Simulation summary

ScGeO$_2$N (C2/m) | hybrid DFT (HSE06) | theoretical electronic band gap 3.33 eV
NaTaTe$_2$ (P2$_1$/m) | r2SCAN+rVV10 | net spin moment 0.00 μB per atom
GaN: GaN with 2 N and 2 H added, in charge state +2, structure f59e62 | PBEsol | energy referenced to the starting point -0.28 eV
CuPt3B (P3m1, no. 156) | DFT (r2SCAN) | volume per atom 13.1 A^3/atom
La$_3$Mg$_3$Ni$_2$Au (P$\bar{6}$2m), compare: mixture | LDA against the same mixture | formation energy with respect to competing phases (LDA) 8 meV atom⁻¹
TiN: the TiN(001) surface with 3 Al added and 1 N removed, structure ae3a79 | PBEsol | energy referenced to the starting point 0.23 eV
Heusler Co$_2$ZrSn (Fm$\bar{3}$m) | DFT (r2SCAN) | net spin moment 0.50 μB per atom; vs experiment: saturation moment per atom 0.45 μB (polycrystal, SQUID magnetometry)
SrTaSbO$_6$ (P312) | DFT-PBE | volume per atom 15.0 A^3/atom